{"compound": "ordered InSe0.5S0.5", "space_group": "P63mc, #186", "system": "atomically thin sheet, thickness 1 layer", "method": "PET-MAD-S 1.6+D3(BJ) (machine-learned potential)", "cleavage energy E_cl [J/m^2]": 0.31}
{"compound": "TiGe2O6", "space_group": "C2, #5", "system": "(001) surface plane, slab thickness = 5.8 Å", "method": "GGA-PBE", "valence band maximum below the vacuum level [eV]": 7.14}
{"compound": "iron selenide", "space_group": "P4/nmm, #129", "method": "LAK", "remark": "doubtful: a missing or small moment may come from starting with too little spin, or none", "average DOS within approximately ±0.4 eV of the Fermi level [states/eV per atom]": 0.730}
{"compound": "ordered PbSe0.75S0.25", "space_group": "Pm-3m, #221", "method": "PW91", "remark": "doubtful: it includes the strain energy of another functional's geometry", "energy relative to the composition-weighted average of PbSe and PbS in their Fm-3m forms [meV/atom]": 9.165}
{"compound": "ordered GaTe0.5Se0.5", "space_group": "R3m, #160", "system": "atomically thin sheet, 2 monolayers", "method": "LDA", "remark": "doubtful", "E_vac − E_CBM [eV]": 4.64}
{"compound": "B2 AgMg", "space_group": "Pm-3m, #221", "system": "(110) surface plane, slab thickness = 9.3 Å", "method": "LDA", "theoretical E_gap [eV]": 0.00, "experiment": "bulk AgMg (Pm-3m): band gap = 0 eV (metallic, no gap)"}
{"compound": "ordered AlP0.6As0.4", "space_group": "Imm2, #44", "system": "(100) surface plane, slab thickness = 3.9 Å", "method": "HSE06@PBE", "theoretical E_g (direct) [eV]": 2.911}
{"compound": "PbSnS2", "space_group": "R-3m", "system": "(11-20) surface, 6.3 Å film", "method": "LDA", "remark": "doubtful: it includes the strain energy of another functional's geometry", "surface energy γ [J/m^2]": 0.77}
{"compound": "ordered Cd0.25Zn0.75O", "space_group": "P3m1, #156", "system": "(11-20) surface plane, slab thickness = 6.7 Å", "method": "r²SCAN+D3(BJ)", "theoretical E_gap [eV]": 1.44, "experiment": "Cd0.25Zn0.75O (alloy, P63mc): band gap = 2.46 eV (film, near-band-edge luminescence)"}
{"compound": "AlGa2InP4", "space_group": "P-4m2, #115", "system": "neutral indium on the gallium site (InGa), 32 atoms/cell", "method": "GGA-PBEsol", "theoretical width of the largest electronic gap close to E_F [eV]": 1.267, "theoretical gap between the highest occupied and lowest unoccupied levels [eV]": 1.267}
{"compound": "SnSiO4", "space_group": "C2", "method": "GGA-PBE", "reciprocal of the direction-averaged inverse hole effective mass [m0]": 2.092}
{"compound": "ε-tantalum nitride", "space_group": "P-62m, #189", "method": "GGA-PBE", "remark": "doubtful", "average DOS within approximately ±0.2 eV of the Fermi level [states/eV per atom]": 0.095}
{"compound": "In2AsN", "space_group": "P-4m2, #115", "method": "GGA-PBE", "mean atomic volume [Å³ per atom]": 22.1}
{"compound": "Sc2Sr2CAs2", "space_group": "P-6m2, #187", "system": "germanium-on-carbon substitution (GeC), 1/4 substitution", "method": "SCAN", "remark": "doubtful: it includes the strain energy of another functional's geometry", "substitution energy E_sub [eV]": -1.63}
{"compound": "Mn2P2As3Cl3", "space_group": "P31m, #157", "system": "atomically thin sheet, thickness 1 layer", "method": "rev-vdW-DF2", "magnetization M [μB per atom]": 0.80}
{"compound": "sodium thallide", "space_group": "Pm-3m, #221", "system": "(110) surface plane, slab thickness = 16.3 Å", "method": "GGA-PBE", "average nearest-neighbour interatomic distance [Å]": 3.349, "geometric slab thickness excluding atomic radii [Å]": 14.88, "minimum atomic pair distance r_min [Å]": 3.336}
{"compound": "tetragonal zirconia", "system": "antimony-on-zirconium substitution (SbZr), 1/8 substitution", "method": "GGA-PBE", "remark": "doubtful", "substitution energy E_sub [eV]": 7.57}
{"compound": "GaScY2N4", "space_group": "C2/m, #12", "method": "GGA-PBEsol", "ΔE_f [eV atom⁻¹]": -1.38}
{"compound": "Ga3Te2Se", "space_group": "C2/m", "method": "PET-OMAD-S+D3(BJ) (machine-learned potential)", "G_VRH [GPa]": 18.09, "E_VRH [GPa]": 45.25, "Hill-averaged Poisson ratio": 0.251}
{"compound": "Cd3SSeTe", "space_group": "Imm2, #44", "system": "(010) surface plane, slab thickness = 4.4 Å", "method": "HSE06@PBE", "theoretical E_g (direct) [eV]": 2.347}
{"compound": "Al2GaP2As", "space_group": "Imm2, #44", "system": "(010) surface plane, slab thickness = 11.8 Å", "method": "HSE06@PBE", "E_vac − E_CBM [eV]": 3.98}
{"compound": "ZnHgSeTe", "space_group": "P3m1, #156", "system": "(11-20) surface plane, slab thickness = 12.9 Å", "method": "r²SCAN", "surface energy γ [J/m^2]": 0.20}
{"compound": "LiHg3", "space_group": "P63/mmc, #194", "method": "GGA-PBEsol", "average DOS within approximately ±0.2 eV of the Fermi level [states/eV per atom]": 0.289}
{"compound": "InSc2YN4", "space_group": "I-4m2, #119", "system": "(100) surface plane, slab thickness = 6.9 Å", "method": "GGA-PBEsol", "average nearest-neighbour interatomic distance [Å]": 2.219, "geometric slab thickness excluding atomic radii [Å]": 4.711, "minimum atomic pair distance r_min [Å]": 2.156}
{"compound": "ordered Si0.5Ge0.5", "space_group": "Cm, #8", "system": "phosphorus-on-germanium substitution (PGe) (next to 3 Ge and 1 Si), 1/18 substitution", "method": "GGA-PBE", "a [Å]": 13.13, "unit-cell parameter b [Å]": 3.954, "c-axis length [Å]": 5.608, "⟨d⟩ from the doped site to its 4 NNs [Å]": 2.424, "volume change per atom [%]": -0.796}
{"compound": "HgCd2STe2", "space_group": "Imm2, #44", "system": "(010) surface plane, slab thickness = 4.5 Å", "method": "LDA", "E_vac − E_CBM [eV]": 4.36}
{"compound": "CdSe", "space_group": "Fm-3m", "system": "(001) surface, 8.6 Å film", "method": "GGA-PBEsol", "electron work function [eV]": 5.14}
{"compound": "HfTi2CN2", "space_group": "I4/mmm, #139", "system": "(110) surface plane, slab thickness = 4.4 Å", "method": "GGA-PBE", "electron work function [eV]": 2.74}
{"compound": "α-quartz silica", "system": "(0001) surface plane, slab thickness = 10.9 Å", "method": "PW91", "E_vac − E_CBM [eV]": 4.75, "experiment": "SiO2 (amorphous): electron affinity = 0.9 eV (298 K)"}
{"compound": "thallium bismuth sulfide", "space_group": "R-3m, #166", "system": "neutral bismuth on the thallium site (BiTl), 28 atoms/cell", "method": "revPBE", "remark": "doubtful", "total magnetic moment per cell [μB]": 0.249, "maximum local spin moment [μB]": 0.040}
{"compound": "SnInAg2", "space_group": "P21/m, #11", "system": "(010) surface plane, slab thickness = 4.9 Å", "method": "r²SCAN", "remark": "doubtful: it includes the strain energy of another functional's geometry", "surface energy γ [J/m^2]": 0.51}
{"compound": "Rb3KF2Cl2", "space_group": "Pm, #6", "method": "GGA-PBEsol", "electron effective mass m* [m0]": 0.50}